1. Mn$_2$CoAuSb$_2$ (manganese cobalt gold antimonide) [P-4m2, tetragonal]: DFT (LDA) magnetic moment per atom 1.3 μB per atom
2. intermetallic Fe$_7$Al [I4/mmm, tetragonal], biaxial ε$_∥$ = +3.6%, (001) plane: WC magnetic moment per atom 2.0 μB per atom
3. Ni$_8$N (nickel nitride) [Fm-3m, cubic], ferromagnetic configuration: TASK magnetic moment per atom 0.5 μB per atom
4. Mn2GeBr6 [P-31m], P-31m order with 67% unlike pairs: revM06 magnetic moment per atom 1.1 μB per atom
5. In2MnHf2S6 [C2/m]: DFT (r2SCAN) magnetic moment per atom 0.5 μB per atom
6. Cs$_2$RbCoO$_6$ (cesium rubidium cobalt oxide) [Fm-3m, cubic]: TASK magnetic moment per atom 0.6 μB per atom
7. intermetallic Co$_3$Pt$_2$Ni$_3$ [R-3m, rhombohedral]: AM05 magnetic moment per atom 1.0 μB per atom
8. BaTaCoO$_6$ (barium tantalum cobalt oxide) [P312, trigonal], magnetic configuration: parallel: DFT (r2SCAN) magnetic moment per atom 0.2 μB per atom
9. intermetallic PtFeCo$_6$ [Cmmm, orthorhombic]: DFT (LDA) magnetic moment per atom 1.5 μB per atom
10. intermetallic CrNi$_6$Al [P4/mmm, tetragonal], fixed CrNi$_6$Sn cell: MS0 magnetic moment per atom 0.6 μB per atom
11. Fe$_2$PdPtTe$_8$ (iron palladium platinum telluride) [C2/m, monoclinic]: DFT-PBEsol magnetic moment per atom 0.1 μB per atom
12. LaPdMnGe$_2$ (lanthanum palladium manganese germanide) [I-4m2, tetragonal], ↑↑↓: WC magnetic moment per atom 0.2 μB per atom
13. intermetallic IrMn [P4/mmm, tetragonal], biaxial ε$_∥$ = +0.5%, (001) plane: DFT (r2SCAN) magnetic moment per atom 0.0 μB per atom
14. AlV3C2N2 [P-6m2]: hybrid DFT (HSE06) magnetic moment per atom 0.3 μB per atom
15. C4H8CuN2O4 [P21/c]: r2SCAN+D3(BJ) magnetic moment per atom 0.1 μB per atom
16. PbFeC2O6 [R-3m]: DFT-PBEsol magnetic moment per atom 0.4 μB per atom
17. Mn2Co3Au3 [Pmmm]: DFT-PBEsol magnetic moment per atom 1.5 μB per atom
18. D019 WCo$_3$, AFM, alternating (0001) planes: TM magnetic moment per atom 0.0 μB per atom
19. intermetallic Rh$_3$Co$_{13}$ [Cmm2, orthorhombic]: DFT (r2SCAN) magnetic moment per atom 1.6 μB per atom
20. CrMnSb$_2$O$_8$ [Cmmm, orthorhombic], [010]–[100] shear strain: +0.75%: AM05 magnetic moment per atom 0.6 μB per atom
21. BaCrV$_2$O$_8$ (barium chromium vanadium oxide) [P-3m1, trigonal], fixed BaMoV$_2$O$_8$ cell: AM05 magnetic moment per atom 0.2 μB per atom
22. ScTi$_2$AsO$_6$ [R3, rhombohedral]: DFT (r2SCAN) magnetic moment per atom 0.2 μB per atom
23. intermetallic MnCo$_2$In$_3$ [P4/mmm, tetragonal]: DFT-PBEsol magnetic moment per atom 0.4 μB per atom
24. intermetallic VFeIrNi [Pmmm, orthorhombic], biaxial ε$_∥$ = +1%, (001) plane: HLE17 (remark: doubtful) magnetic moment per atom 0.3 μB per atom
25. B19 TiAu, uniaxially strained by +1.5% along [010]: DFT (r2SCAN) magnetic moment per atom 0.6 μB per atom
26. MnCoGe [Pnma], +3.38% shear strain between [100] and [001]: DFT (LDA) magnetic moment per atom 1.1 μB per atom; vs lab value: unstrained MnCoGe (orthorhombic TiNiSi-type, Pnma): saturation moment per atom 1.287 μB (literature measurement)
27. intermetallic Y$_5$CoPd$_4$ [P4/mmm, tetragonal], fixed Y$_5$CoAg$_4$ cell: DFT (r2SCAN) magnetic moment per atom 0.1 μB per atom
28. Rb$_2$MnFeC$_6$N$_6$ [Fm-3m, cubic]: hybrid DFT (HSE06) magnetic moment per atom 0.1 μB per atom
29. FeNi5Pt [Imm2]: MS-PBEl magnetic moment per atom 1.0 μB per atom
30. intermetallic Co$_4$Fe$_3$Ni [P-4m2, tetragonal], at 12 gigapascals: DFT (LDA) (remark: doubtful) magnetic moment per atom 0.5 μB per atom
31. intermetallic CoPt$_2$Ni$_9$ [P-3m1, trigonal], biaxial ε$_∥$ = -0.5%, (0001) plane: DFT-PBEsol magnetic moment per atom 0.7 μB per atom
32. Fe$_2$NiZnP (iron nickel zinc phosphide) [P4/mmm, tetragonal]: hybrid DFT (HSE06) (remark: not the ground state) magnetic moment per atom 1.1 μB per atom